Simulation summary

| Compound | Space group | Case | Method | V/N [Å³/atom] | experimental value |
|---|---|---|---|---|---|
| HfPtGe2 | #129 | - | hybrid DFT (HSE06) | 17.0 | - |
| wurtzite-derived Mg2PN3 | - | -1% equibiaxial strain in (100) | PET-MAD-S 1.6 (machine-learned potential) | 10.6 | unstrained Mg2PN3 (Cmc21): volume = 10.87 Å³/atom (diffraction) |
| Sc2In2AlN5 | #166 | - | PET-OMat-S+D3(BJ) (machine-learned potential) | 11.2 | - |
| MgAl4As4Se | R3m | - | PET-OMat-S (machine-learned potential) | 24.2 | - |
| half-Heusler MgAuSn | - | - | DFT (PBEsol) | 22.0 | volume = 21.95 Å³/atom (diffraction) |
| K2RuO2Cl4 | #139 | - | DFT (r2SCAN) | 23.6 | - |
| Co2GaGe2 | #164 | - | vdW-DF-C09 | 13.7 | - |
| FrAu3S2 | #12 | - | BEEF-vdW | 34.8 | - |
| HfMoC | #157 | - | PET-OMat-S (machine-learned potential) | 14.1 | - |
| Nb2Cu | #129 | - | r²SCAN+SOC | 16.1 | - |
| Sn3Ge4C | P3m1 | at 1.5 GPa | GFN1-xTB (tight binding) | 22.9 | - |
| TiSiO4 | I-4 | +3% biaxial strain in the (001) plane | DFT (LDA) | 20.5 | - |
| Nb2WMo | Fm-3m | - | DFT (r2SCAN) | 16.7 | - |
| ZrSSe | P21/m | +0.75% biaxial strain in the (100) plane | r²SCAN+D3(BJ) | 24.6 | - |
| Heusler NbRu2Al | - | uniaxial [001] strain of -0.8% | DFT (r2SCAN) | 14.5 | unstrained NbRu2Al (Fm-3m): volume = 14.43 Å³/atom (diffraction) |
| B2 RuAl | - | +0.5% equibiaxial strain in (110) | PET-MAD-S 1.6 (machine-learned potential) | 13.3 | unstrained RuAl (Pm-3m): volume = 13.39 Å³/atom (diffraction) |
| LaCo2BGe | I4mm | - | PET-OMat-S (machine-learned potential) | 15.5 | - |
| YGaAl2N4 | #25 | - | hybrid DFT (HSE06) | 12.3 | - |
| Nb4B2SnTe | #187 | uniaxial [11-20] strain of +2.4% | rev-vdW-DF2 | 16.7 | - |
| SnGe4C | #44 | pressure: 3 GPa | DFT (PBEsol) | 19.7 | - |
| LaPt2Ge2 | #139 | - | r²SCAN+rVV10+SOC | 19.4 | - |
| CdSnTeO6 | P312 | - | DFT (PBEsol) | 12.9 | - |
| CaScNi2Ga2 | #164 | - | DFT (PBEsol) | 17.4 | - |
| rhombohedral LaAlO3 | #167 | -3% equibiaxial strain in (0001) | MACE-MPA-0 (machine-learned potential) | 10.7 | unstrained LaAlO3 (R-3c): volume = 10.85 Å³/atom (diffraction) |